formula & symmetry & case & observed & theory & remark & result \\
\hline
BiAs2SbSe2Te4 & Pm, No. 6 & - & - & r2SCAN & doubtful: it includes the strain energy of another functional's geometry & formation energy -0.09 eV/atom \\
Sb4Te3 & R-3m, No. 166 & -1.5% biaxial strain in the (0001) plane & - & rev-vdW-DF2 & - & calculated band gap 0.00 eV \\
SrCaY4O8 & Amm2 & +2.4% biaxial strain in the (001) plane & - & r2SCAN & - & lattice constant a 11.27 Å; lattice constant b 3.413 Å; lattice constant c 10.89 Å; density 4.849 g/cm³; mean distance to the nearest neighbour 2.284 Å; shortest distance from Ca to its first shell of neighbours 2.319 Å \\
In2CaGeO6 & R-3, No. 148 & - & - & MACE-MPA-0 (machine-learned potential) & - & lowest optical phonon at the zone centre (negative if imaginary) 114.4 cm⁻¹ \\
LiTlO & Pmmn & - & - & MACE-MPA-0 (machine-learned potential) & doubtful: it relaxed to a cell whose proportions differ from the given one's by over 8%; without LO-TO splitting & highest zone-center phonon 523 cm-1 \\
Pb2TiSrO6 & F-43m, No. 216 & - & - & SevenNet-0 (machine-learned potential) & - & lowest optical phonon at the zone centre (negative if imaginary) -162.1 cm⁻¹ \\
kyanite (Al2SiO5) & P-1 & +1% biaxial strain in the (001) plane & - & PBEsol & doubtful: a label or description may not fit the structure that was computed & electron effective mass 0.40 m_e \\
delafossite GaCuO2 & R-3m, No. 166 & - & volume = 11.32 Å³/atom (diffraction) & PBEsol & - & volume 10.9 Å³/atom \\